Calculated properties

crystal  symmetry  method  bulk modulus [GPa]  experimental value
Sn₃Sr₉O₂  P3̄m1, #164  r2SCAN+rVV10  40  -
WAg₂Se₄  I4̄2m, #121  r2SCAN+rVV10  24  -
IrCo₂  P6₃/mmc, #194  DFT-r2SCAN  263  -
Zn₆Ca₂Ge₃  P6̄2m, #189  DFT-r2SCAN  68  -
AlRbO₂  Pbca, #61  DFT-r2SCAN  74  -
GaRh₃Mg₂  Cmmm, #65  DFT-r2SCAN  152  -
YBO₃  Pnma, #62  DFT-r2SCAN  132  YBO3 (monoclinic pseudo-vaterite, C2/c): bulk modulus 164 GPa (high-pressure powder XRD)
Zn₂Na₂S₃  C2/c, #15  r2SCAN+rVV10  46  -
TiV2N  P4/nmm  DFT-r2SCAN  200  -
CuLu₂CsSe₄  Cmcm, #63  DFT-r2SCAN  51  -
A15 V₃Ge  -  r2SCAN+rVV10  201  bulk modulus 168 GPa
Hf₂CAs  P6₃/mmc, #194  DFT-r2SCAN  181  -
Sr₃P₂O₈  C2/c, #15  DFT-r2SCAN  67  Sr3P2O8 (R-3m): bulk modulus 89.5 GPa (powder, room-temperature synchrotron XRD in multianvil press to 20 GPa)
Cu₃Pt₂  R3̄m, #166  DFT-r2SCAN  207  -
WIr2  Cmcm  DFT-r2SCAN  370  -
Ni₃MgO₄  Pm3̄m, #221  r2SCAN+U  201  -
Ca₈Mg₈NO₃₂As₇F₈  C2, #5  DFT-r2SCAN  93  -
Re₄WTi₅  R3̄m, #166  DFT-r2SCAN  230  -
V₇Ga₈MgO₂₄  P3̄m1, #164  r2SCAN+U  212  -
Sn₃Ag₇  C2/m, #12  r2SCAN+rVV10  91  -
InPtSc  P6̄2m, #189  r2SCAN+rVV10  126  -
Ir₄CrV₃  Cmmm, #65  DFT-r2SCAN  261  -
brizziite (NaSbO₃)  -  r2SCAN+rVV10  89  -
Ga₂Sc₅O₂  Imma, #74  DFT-r2SCAN  95  -
Fe₂CaI₈  P3̄m1, #164  DFT-r2SCAN  9  -
Y2GaTe  P63/mmc  DFT-PBEsol  62  -
TlCu₂Sm₂  Cmmm, #65  DFT-r2SCAN  68  -
Ga₂Cd₂Se₅  P2₁, #4  DFT-r2SCAN  36  -
Al₁₂GaMg₁₆  I4̄3m, #217  DFT-r2SCAN  54  -
GdNa₂KI₆  R3, #146  r2SCAN+rVV10  16  -
In₂MgS₄  P4₁22, #91  r2SCAN+rVV10  77  -
HfNdSbO₆  P312, #149  DFT-r2SCAN  147  -